First-principles data

[r2SCAN+rVV10] Li7BeB3N6 (C2): mass per unit volume = 1.84 g/cm³, energy above the convex hull of competing phases = 80 meV per atom, cohesive energy (E_coh) = 4.66 eV per atom
[r²SCAN] Ta4Nb2FeNi2 (I4/mcm): ΔHf = -0.14 eV per atom
[r2SCAN+rVV10] I6InLiRb2 (R-3, rhombohedral): net magnetization = 0.00 μ_B/atom
[r2SCAN+rVV10] Au2P3 (C2/m, monoclinic): bulk modulus K = 99 GPa
[r2SCAN+rVV10] BaSc2Se4 (Cmcm, orthorhombic) (remark: the crystal is unstable): reaction energy for release of solid selenium = 2.18 eV per Se atom
[HSE] BiCs2F3O (Pmc21, orthorhombic): calculated band gap Eg = 3.85 eV
[GGA-PBE] 2H-molybdenum(IV) telluride: ΔHf = -0.27 eV per atom [experiment: MoTe2 (P21/m): formation enthalpy = -84 kJ/mol (powder, 298.15 K, quoted from O'Hare and Hope)]
[r²SCAN] Al2CoCr2Si4 (I4/mmm, tetragonal): modulus of rigidity (G) = 145 GPa, Young's modulus = 345 GPa
[r2SCAN+rVV10] As2EuSr (P-62m, hexagonal) (remark: the magnetic order is undecided): net magnetization = 1.71 μ_B/atom
[r2SCAN+rVV10] CuBS2 (I-42d): ΔHf = -0.47 eV per atom
[r²SCAN] BNbO4 (I41/amd, tetragonal): mass per unit volume = 5.23 g/cm³, energy above the convex hull of competing phases = -53 meV per atom, cohesive energy (E_coh) = 6.80 eV per atom [experiment: density = 5.27 g/cm³ (zircon type, X-ray density)]
[r2SCAN+D4] H4INO3 (R3m, rhombohedral): volume = 10.4 A^3/atom
[r²SCAN] LaPtGa (Pnma): mass per unit volume = 10.35 g/cm³, energy above the convex hull of competing phases = -20 meV per atom, cohesive energy (E_coh) = 5.27 eV per atom, total density of states (TDOS) at EF = 0.50 per eV per atom
[GGA-PBE] B3Cr3O9Y (R32, rhombohedral): mass per unit volume = 3.56 g/cm³, energy above the convex hull of competing phases = 125 meV per atom, cohesive energy (E_coh) = 6.17 eV per atom
[r2SCAN+rVV10] HfNbO7Ta (P1, triclinic), spin-paired calculation: mass per unit volume = 9.30 g/cm³, cohesive energy (E_coh) = 7.44 eV per atom
[HSE] CaFrI3 (Cmcm, orthorhombic): calculated Eg^dir = 4.60 eV
[r²SCAN] AgScSn (Pnma, orthorhombic), spin-paired calculation: ΔHf = -0.48 eV per atom
[GGA-PBE] ScZr2Si3 (Cmcm): ΔHf = -0.90 eV per atom
[r2SCAN+U fit to orders, Monte Carlo] MoF3 (molybdenum(III) fluoride) (R-3c, rhombohedral), transition: Néel: T_N from exchange constants fitted to spin-configuration energies = 42 K [experiment: Néel temperature = 185 K (NMR)]
[GGA-PBE] CoCl2 (cobaltous chloride) (P21/c, monoclinic): net magnetization = 0.00 μ_B/atom
[r2SCAN+rVV10] ScBr3 (R-3c): ΔHf = -1.88 eV per atom [experiment: ScBr3 (R-3): formation enthalpy = -170 kcal/mol (298 K)]
[GGA-PBE] Mn3GaAs (P4/nmm): calculated band gap Eg = 0.00 eV
[r2SCANh] Ba2PdO3 (Immm): ΔHf = -2.21 eV per atom
[r2SCAN+rVV10] F7Lu2Rb (Cmmm, orthorhombic): ΔHf = -4.17 eV per atom
[GGA-PBE] BiCsMg (P4/nmm, tetragonal): mass per unit volume = 5.09 g/cm³, cohesive energy (E_coh) = 2.07 eV per atom
[r²SCAN] AsCePTh (I41md, tetragonal) (remark: the magnetic order is undecided): max. atomic moment = 0.95 μB, Js = 0.06 T, magnitude of the spin polarization at the Fermi level = 11 %, energy change from FM to the most stable non-FM ordering = -1 meV per magnetic atom
[r2SCAN+rVV10] AgCd2InSe4 (Pmn21, orthorhombic): volume = 28.0 A^3/atom
[r2SCAN+rVV10] LuAcCl6 (Pmma): ΔHf = -2.70 eV per atom
[r²SCAN] Li2MgO7Ta2 (P-1, triclinic): net magnetization = 0.00 μ_B/atom
[the Hubbard-I limit (on PBEsol, with multiplets scaled to measurement)] Rb2KHoF6 (Fm-3m): f-ion valence in the Hubbard-I approximation = 3, energy cost of promoting an electron from the occupied bands into the f states within Hubbard-I = 7.7 eV
[HSE] K2AgCuO4 (Pmmm): calculated band gap Eg = 2.35 eV
[r2SCAN+rVV10] BaTi(BO3)2 (R-3c): volume = 11.9 A^3/atom [experiment: BaTi(BO3)2 (R-3): volume = 11.92 Å³/atom (diffraction)]